Simulation summary

[HSE06] Bi₂ScNaO₆ [R3, #146]: theoretical band gap = 1.88 eV
[PBEsol+SOC] In₂CuAsSe₂ [I4̄m2, #119], biaxially strained by +1.5% in the (001) plane: theoretical band gap = 0.00 eV
[WC] Sc₂MnO [R3m, #160]: theoretical band gap = 0.00 eV
[GLLB-SC] ZnBeTe₂ [Cm, #8]: theoretical band gap = 3.01 eV
[HSE06+D3(BJ)] GaAuTe₂ [P1, #1]: theoretical band gap = 0.00 eV
[HSE06] Y₂Si₃Al₃ [Pmmm, #47]: theoretical band gap = 0.00 eV
[HISS+SOC] W3ZrTi2N6 [P4/mmm]: theoretical band gap = 0.00 eV
[vdW-DF2] TaO [R-3m]: theoretical band gap = 0.00 eV
[PBEsol] WC-type NbN [P-6m2], -1% biaxial strain in the (10-10) plane: theoretical band gap = 0.00 eV [expt.: unstrained NbN (Fm-3m): band gap = 0 eV (a metal, no gap)]
[HSE06] ordered HgS₀.₂₅Se₀.₅Te₀.₂₅ [C2/m, #12], at the lattice parameters of Sn₄SSe₂Te: theoretical band gap = 0.00 eV
[HISS] Au₂MgCa [P4/mmm, #123]: theoretical band gap = 0.00 eV
[PBEsol+DMFT] ordered FeGa₀.₅Al₀.₅ [I4/mmm, #139]: theoretical band gap = 0.00 eV
[r2SCAN] ZnRb₂F₆ [Fm3̄m, #225], at the lattice parameters of Rb₂HgF₆ (remark: doubtful: a missing or small moment may come from starting with too little spin, or none): theoretical band gap = 0.00 eV
[r²SCAN0] B8 magnesium monoxide: theoretical band gap = 7.56 eV [expt.: MgO (rock-salt, Fm-3m): band gap = 7.8 eV (approximate)]
[HSE06] dihafnium sulfide [P6₃/mmc, #194], biaxially strained by -1.5% in the (0001) plane: theoretical band gap = 0.00 eV
[PBEsol+D3(BJ)] orthorhombic InS [Pnnm] (remark: doubtful: it relaxed to a cell whose proportions differ from the given one's by over 8%): theoretical band gap = 0.16 eV [expt.: band gap = 1.9 eV (single crystal, 300 K, optical measurements)]
[PBEsol+SOC] CuPtAg [P4/nmm, #129], at the lattice parameters of CoPtCu: theoretical band gap = 0.00 eV
[HSE12] AlIn₂Sb₃ [C222₁, #20]: theoretical band gap = 1.13 eV
[r2SCAN] InMg₃Ba₂ [R3̄m, #166]: theoretical band gap = 0.00 eV
[HSE06] Lu₂C₃N₆ [R3̄c, #167]: theoretical band gap = 5.43 eV
[HSE06] CoIrLaO₆ [P312, #149] (remark: doubtful): theoretical band gap = 1.26 eV
[LDA] NbZrN₂ [P4/mmm, #123], +1.12% shear deformation between [110] and [001]: theoretical band gap = 0.00 eV
[HISS] ZrScTe [P4/nmm, #129]: theoretical band gap = 0.00 eV
[HSE06] In7SnPb [P312]: theoretical band gap = 0.00 eV